- HfAg2In (space group Fm-3m): HSE06 mean density of states in a window of roughly ±0.2 eV centred on EF 0.337 states/eV per atom, mean magnitude of the group velocity on the Fermi surface 7.364 10⁵ m/s
- CrTiSiC3 (space group P3m1), with the lattice vectors of WTiSiC3: PBEsol mean density of states in a window of roughly ±0.2 eV centred on EF 0.410 states/eV per atom, spin polarization near EF 11.64 %, largest local magnetic moment (spin contribution) 1.522 μ_B
- LaSc2Cu (space group P4mm), with the lattice vectors of LaY2Cu: PBEsol mean density of states in a window of roughly ±0.2 eV centred on EF 1.797 states/eV per atom, mean magnitude of the group velocity on the Fermi surface 1.680 10⁵ m/s
- YAlGe (space group P-6m2): LDA (VWN) mean density of states in a window of roughly ±0.2 eV centred on EF 0.215 states/eV per atom, mean magnitude of the group velocity on the Fermi surface 4.018 10⁵ m/s
- PtCu2In (space group P4/mmm): TASK mean density of states in a window of roughly ±0.2 eV centred on EF 0.331 states/eV per atom, mean magnitude of the group velocity on the Fermi surface 8.227 10⁵ m/s
- Ta2NbMo3 (space group R-3m), with the lattice vectors of Hf2NbMo3: HSEsol+SOC mean density of states in a window of roughly ±0.2 eV centred on EF 0.524 states/eV per atom
- α-Ta, -1% uniaxial deformation along [001]: AM05 mean density of states in a window of roughly ±0.2 eV centred on EF 1.356 states/eV per atom, mean magnitude of the group velocity on the Fermi surface 5.901 10⁵ m/s, unscreened plasma energy averaged over polarisation directions 8.871 eV, ωp (basal plane) 8.801 eV, c-axis unscreened plasma energy 9.010 eV, product of resistivity and electron mean free path, averaged over directions 4.229 10⁻¹⁶ Ω m²; vs measured: unstrained Ta (Im-3m): plasma energy 6.2 eV, plasma energy 7.2 eV (295 K, Drude fit)
- Sr2Au3Si (space group Pmm2): rMS-RPBEl mean density of states in a window of roughly ±0.2 eV centred on EF 0.509 states/eV per atom
- ordered Ta3Te1.5S0.5 (space group Amm2), -1% uniaxial deformation along [010]: MGGAC mean density of states in a window of roughly ±0.2 eV centred on EF 0.565 states/eV per atom
- LaOsSi3 (space group I4mm): LAK mean density of states in a window of roughly ±0.2 eV centred on EF 0.360 states/eV per atom
- CrRh2 (space group Immm): LDA (remark: not the ground state; doubtful) mean density of states in a window of roughly ±0.2 eV centred on EF 1.282 states/eV per atom, mean magnitude of the group velocity on the Fermi surface 3.281 10⁵ m/s
- rutile OsO2, [110], [001] shear strain component = +1.8%: r2SCAN mean density of states in a window of roughly ±0.2 eV centred on EF 0.399 states/eV per atom, unscreened plasma energy averaged over polarisation directions 3.452 eV, product of resistivity and electron mean free path, averaged over directions 16.63 10⁻¹⁶ Ω m², energy relative to the unstrained structure 1.252 meV atom⁻¹, τ 2.087 GPa
- ordered In0.5Ga0.5Sn (space group P4/mmm): LDA (remark: doubtful: it relaxed to a cell whose proportions differ from the given one's by over 8%) mean density of states in a window of roughly ±0.2 eV centred on EF 0.449 states/eV per atom, mean magnitude of the group velocity on the Fermi surface 11.96 10⁵ m/s
- LaAu4Ag2 (space group I4/mmm): LDA mean density of states in a window of roughly ±0.2 eV centred on EF 0.540 states/eV per atom
- LuRhAu2 (space group P4/mmm), with the lattice vectors of ScRhAu2: r2SCAN mean density of states in a window of roughly ±0.2 eV centred on EF 0.133 states/eV per atom
- Fe2Pd4CuPt (space group Cmmm): r2SCAN mean density of states in a window of roughly ±0.2 eV centred on EF 0.506 states/eV per atom, spin polarization near EF -37.57 %, largest local magnetic moment (spin contribution) 3.543 μ_B
- YZnGa3 (space group I4mm): PBEsol mean density of states in a window of roughly ±0.2 eV centred on EF 0.207 states/eV per atom, GH 10.87 GPa, VRH Young's modulus 31.23 GPa, single-crystal elastic constant C11 89.51 GPa, single-crystal elastic constant C12 85.50 GPa, single-crystal elastic constant C13 61.06 GPa
- ordered Sn0.6Ge0.4 (space group Imm2), under an applied pressure of 2 GPa: BEEF-vdW mean density of states in a window of roughly ±0.2 eV centred on EF 0.108 states/eV per atom
- PtRh3 (space group Cmmm): LDA mean density of states in a window of roughly ±0.2 eV centred on EF 1.453 states/eV per atom, mean magnitude of the group velocity on the Fermi surface 4.197 10⁵ m/s
- Cr3Si (space group Pm-3n), -2.4% biaxial strain in the (110) plane: PBEsol mean density of states in a window of roughly ±0.2 eV centred on EF 0.637 states/eV per atom, energy relative to the unstrained structure 22.66 meV atom⁻¹, direction-averaged in-plane stress σip (positive for tension) -14.14 GPa
- CoSc2 (space group I4/mcm): HSE06 mean density of states in a window of roughly ±0.2 eV centred on EF 0.825 states/eV per atom
- LaRu2AsP (space group I4mm): HSE12s+SOC mean density of states in a window of roughly ±0.2 eV centred on EF 0.391 states/eV per atom
- TaZr2CN2 (space group I4mm): rMS-RPBEl mean density of states in a window of roughly ±0.2 eV centred on EF 0.283 states/eV per atom
- MoPt2 (space group Immm), +1.6% biaxial strain in the (100) plane: HISS mean density of states in a window of roughly ±0.2 eV centred on EF 0.472 states/eV per atom, mean magnitude of the group velocity on the Fermi surface 6.752 10⁵ m/s, energy relative to the unstrained structure 15.23 meV atom⁻¹, direction-averaged in-plane stress σip (positive for tension) 10.13 GPa
- Ti3N2 (space group R-3c): PBEsol mean density of states in a window of roughly ±0.2 eV centred on EF 0.414 states/eV per atom
- ZrNb (space group Fd-3m): LDA mean density of states in a window of roughly ±0.2 eV centred on EF 1.674 states/eV per atom, mean magnitude of the group velocity on the Fermi surface 4.274 10⁵ m/s
- TaNbSi3C5 (space group P3m1): mBEEF (remark: doubtful: the average over energy may be far from the value at the Fermi level itself, and can even change the other way) mean density of states in a window of roughly ±0.2 eV centred on EF 0.320 states/eV per atom
- Hf2Ir (space group I4/mmm): r2SCAN+D3(BJ)+SOC mean density of states in a window of roughly ±0.2 eV centred on EF 0.502 states/eV per atom, mean magnitude of the group velocity on the Fermi surface 4.353 10⁵ m/s
- AgNiP (space group F-43m): LDA mean density of states in a window of roughly ±0.2 eV centred on EF 0.667 states/eV per atom, mean magnitude of the group velocity on the Fermi surface 5.815 10⁵ m/s
- ordered Sr0.5Ca0.5Mg2ZnSn (space group Amm2): HSE06 mean density of states in a window of roughly ±0.2 eV centred on EF 0.284 states/eV per atom
- MoN (space group P6_3/mmc), +0.5% uniaxial deformation along [0001]: r2SCAN+D3(BJ) mean density of states in a window of roughly ±0.2 eV centred on EF 0.348 states/eV per atom, energy relative to the unstrained structure 0.501 meV atom⁻¹, uniaxial stress (+ tensile, − compressive) 3.280 GPa
- β-W, -0.5% uniaxial deformation along [110]: r2SCAN mean density of states in a window of roughly ±0.2 eV centred on EF 0.285 states/eV per atom, energy relative to the unstrained structure 0.416 meV atom⁻¹, uniaxial stress (+ tensile, − compressive) -1.669 GPa